Computed values

Crystal	Space group	System	experiment	Functional	Remark	Result
O₄PtSn	Cmmm	-	-	HSEsol	-	calculated E_g (direct) 1.565 eV; directionally averaged hole effective mass (harmonic mean) 1.430 m_e
BaAg2GeSSe3	P1	-	-	hybrid DFT (HSE06)	-	calculated E_g (direct) 1.432 eV; directionally averaged hole effective mass (harmonic mean) 0.401 m_e
Ge₃SeSn₂Te₄	Imm2	ε_biax = +2% in the (001) plane	-	DFT (LDA)	doubtful: the gap is so narrow that the bands may be crossed or inverted	calculated E_g (direct) 0.072 eV
AlCuSSe	I2₁2₁2₁	biaxially strained by +3% in the (010) plane, cell otherwise fixed	-	hybrid DFT (HSE06)	-	calculated E_g (direct) 2.446 eV
neon	Fm3̄m	-	Ne (Fm-3m): band gap = 21.58 eV (at an unstated temperature, by optical transmission, on a film)	DFT (LDA)	-	calculated E_g (direct) 11.96 eV
TlIBr6	P-1	on the lattice of KIBr6	-	hybrid DFT (HSE06)	-	calculated E_g (direct) 2.699 eV
Pb4Cd2TeSSe4	C2	-	-	M06-SX	-	calculated E_g (direct) 1.286 eV
C₂N₂O₆S₂	C2/c	-	-	HSE06+D3	-	calculated E_g (direct) 5.362 eV
carbon ditelluride	Cmce	at 0.5 GPa	-	HSE06+D3	-	calculated E_g (direct) 1.225 eV
As₇GaIn₆	R3	-	-	hybrid DFT (HSE06)	-	calculated E_g (direct) 0.493 eV
lanthanum copper oxysulfide	P4/nmm	-	band gap = 3.1 eV (298 K)	DD-r2SCANH	-	calculated E_g (direct) 3.110 eV
Mg₆S₅Se	C2/m	-	-	DD-RSH-CAM	-	calculated E_g (direct) 4.002 eV
Be₃Hg₂Se₃Te₂	Cm	-	-	evGW0@r2SCAN	-	calculated E_g (direct) 1.592 eV
Cd₂Mg₃Se₆Zn	P3m1	-	-	hybrid DFT (HSE06)	-	calculated E_g (direct) 2.117 eV; directionally averaged hole effective mass (harmonic mean) 0.489 m_e
TiO2	P3121	-	TiO2 (anatase, I41/amd): smallest direct gap = 3.5 eV	WC	-	calculated E_g (direct) 3.374 eV
AsGa₃InP₃	Amm2	-	-	AM05	-	calculated E_g (direct) 0.570 eV
Ba₂O₅W	Pnma	shear strain of +0.75% between the [001] and [100] directions	unstrained Ba2O5W (Pnma): band gap = 3.9 eV (powder, UV-vis diffuse reflectance)	hybrid DFT (HSE06)	-	calculated E_g (direct) 4.360 eV; strain energy per atom 0.116 meV/atom; tangential stress 0.365 GPa
Se₅V₂	Pmmn	-	-	HSE06+D3	-	calculated E_g (direct) 1.146 eV; median of the energy distribution of optical transitions 3.203 eV
lanthanum orthoarsenate	I4₁/amd	-	-	optB88-vdW	-	calculated E_g (direct) 4.177 eV
Mg₂O₅Y₂	P6₃/mmc	at the lattice parameters of Mg₂Sc₂O₅	-	DFT-PBEsol	-	calculated E_g (direct) 3.222 eV
LiNaS₄Sc₂	P3m1	-	-	DFT-PBEsol	-	calculated E_g (direct) 2.160 eV
C₁₆H₁₆N₂S₄	P1̄	at 2 GPa	-	rVV10	-	calculated E_g (direct) 1.594 eV
AcLi₃Sb₂	P3̄m1	-	-	revM06	-	calculated E_g (direct) 2.448 eV
As₄BeGeMgPb	C2	at the lattice parameters of MgBeSnPbAs₄	-	evGW0@r2SCAN	doubtful	calculated E_g (direct) 0.503 eV